Calculated properties

PBE+D3(BJ) run on InGaSe3 (space group R3m) finished: elastic stiffness constant C13 = 15.26 GPa, elastic stiffness constant C33 = 46.42 GPa, elastic stiffness constant C44 = 9.66 GPa, Hill-averaged Poisson ratio = 0.289
PBE+D3(BJ) run on copper indium ditelluride (space group P-4m2), isolated sheet, 5-layer finished: ionisation energy = 4.26 eV
GGA-PBEsol run on ordered Ge0.3Si0.7 (space group Imm2), point defect As_Si (site 2 of 4), As doping level: 14.3% finished: cell parameter a = 3.940 Å, b lattice parameter = 19.44 Å, unit-cell parameter c = 5.526 Å, mean distance between the dopant and its 4 nearest neighbours = 2.461 Å, per-atom volume change ΔV/V_0 = 1.264 %
GGA-PBE run on ordered CdS0.6Se0.4 (space group Cm), point defect Vac_Se^{0} (site 2 of 2), 30-atom host supercell finished: mean outward relaxation of the nearest neighbours around the defect = -0.321 Å, displacement d_max of the most displaced host atom = 0.554 Å
r2SCAN meta-GGA run on ThCr2Si2-type Ru2BaAs2 (101), film thickness 11.9 Å finished: calculated bandgap = 0.00 eV [experimental value: bulk Ru2BaAs2 (I4/mmm): band gap = 0 eV (metallic, no gap)]
DFT-LDA run on ordered Cd0.5Hg0.5Te (space group P3m1), point defect Vac_Te^{0} (next to 1 Cd and 3 Hg), vs. pure elements, 36 atoms/cell (remark: doubtful: it includes the strain energy of another functional's geometry) finished: E_form = 2.75 eV
GGA-PBE run on Ga3PAsSb (11-20) (space group P3m1), film thickness 8.1 Å finished: conduction band minimum below the vacuum level = 3.84 eV
rev-vdW-DF2 run on germanium carbide (space group P-6m2), isolated sheet, 3-layer (remark: without LO-TO splitting) finished: ω_max(Γ) = 841 1/cm
PET-OMAD-S (machine-learned potential) run on In4P2AsSb (space group Cm) finished: Debye temperature (elastic) = 236.8 K
GGA-PBE run on PtSeTe (11-20) (space group P3m1), film thickness 7.9 Å finished: mean nearest-neighbour (NN) spacing = 2.539 Å, geometric slab thickness excluding atomic radii = 6.224 Å, minimum interatomic distance = 2.448 Å
RPBE run on iridium palladium germanide IrPdGe (space group P4/nmm), point defect Pd_Ir^{0}, vs. pure elements, 24 atoms/cell (remark: doubtful: it includes the strain energy of another functional's geometry) finished: E_form = -0.77 eV
WC run on intermetallic PtNiAl3 (11-20) (space group P3m1), film thickness 6.2 Å (remark: doubtful: it includes the strain energy of another functional's geometry) finished: surface energy per unit area = 1.81 J m-2